| compound | symmetry | case | theory | remark | result | experimental value |
|---|---|---|---|---|---|---|
| α-quartz germanium oxide(0001) surface | No. 154 | 5.8 Å film | DFT (PBE) | - | mean nearest-neighbour distance 1.711 Å; slab thickness between the outermost nuclei 5.109 Å; shortest interatomic distance 1.639 Å | - |
| α-quartz silicon dioxide | No. 154 | - | rigid-ion Morse (force field) | - | V/N 13 Å³/atom | volume = 12.58 Å³/atom (diffraction) |
| monoclinic Ga$_7$PAs$_4$Sb$_2$ | No. 8 | neutral Sb on the As site (site 2 of 4), 42-atom cell, from the pure elements | DFT-LDA | doubtful: it includes the strain energy of another functional's geometry | ΔE$_f$ 0.3 eV | - |
| NbO | - | (110) film, about 8 Å thick | r2SCAN meta-GGA | - | WF 3.2 eV | - |
| orthorhombic VNb(010) surface | No. 65 | 18.6 Å film | DFT (PBE) | - | surface energy γ 2.1 J/m^2 | - |
| rhombohedral ZrHfCN | No. 160 | neutral C interstitial, 28-atom cell | DFT (PBEsol) | - | largest atomic shift in the host crystal 0.338 Å | - |
| NbV2B3 | I4/mmm | - | DFT-LDA | - | V/N 10 Å³/atom | - |
| rhombohedral ZnPd(11$\bar{2}$0) surface | No. 166 | 8.5 Å film | DFT-LDA | - | surface energy γ 1.7 J/m^2 | - |
| orthorhombic VNb$_2$Si$_6$(001) surface | No. 21 | 19.5 Å film | DFT (PBEsol) | - | WF 3.9 eV | - |
| tetragonal Sn$_3$Ge | No. 122 | - | MACE-MPA-0 (machine-learned potential) | - | ΔE$_{mix}$ vs. I41/amd Sn and I41/amd Ge 7.466 meV/atom | - |
| rhombohedral aluminium oxide (Al$_2$O$_3$) | No. 148 | (11$\bar{2}$0) facet, 9.6 Å film | r2SCAN meta-GGA | - | conduction band minimum below the vacuum level 3.1 eV | Al2O3 (amorphous): electron affinity = 3 eV |
| rock-salt titanium mononitride | No. 225 | - | DFT (PBEsol) | - | N(E) within ~0.2 eV of E$_F$ 0.401 states/eV per atom; average electron speed at the Fermi level 7.356 10⁵ m/s | - |
| gamma-indium monoselenide | - | neutral In on the Se site (site 2 of 2), 28-atom cell | r2SCAN+D3(BJ) | - | average nearest-neighbor outward relaxation at the defect site -0.201 Å; largest atomic shift in the host crystal 0.202 Å | - |
| rhombohedral VTa$_4$C$_5$ | No. 166 | C-site P (site 1 of 3), 6.67% P | DFT (PBE) | - | length of lattice vector a 3.168 Å; lattice constant c 38.61 Å; doped-site bond distance d$_{avg}$, averaged over the 6 nearest neighbours 2.451 Å; relative change in volume per atom 3.360 % | - |
| rhombohedral sodium ferrite (NaFeO$_2$) | No. 166 | (11$\bar{2}$0) facet, 4.3 Å film | DFT-LDA | - | N(E) within ~0.2 eV of E$_F$ 0.484 states/eV per atom; degree of spin polarisation around E$_F$ -41.20 %; largest atomic spin magnetic moment 2.751 μ_B | - |
| hexagonal Sn$_2$Ag$_2$Co(11$\bar{2}$0) surface | No. 187 | 6.6 Å film | DFT (PBE) | - | N(E) within ~0.2 eV of E$_F$ 0.691 states/eV per atom | - |